According to r²SCAN, L12 AlTi3 has a volume of 16.6 Å³ per atom. Experiment gives AlTi3 (P63/mmc) a volume of 16.72 Å³/atom (300 K, diffraction).

According to r²SCAN, the (012) IrTaSi surface in Pnma has a surface energy of 2.64 J/m².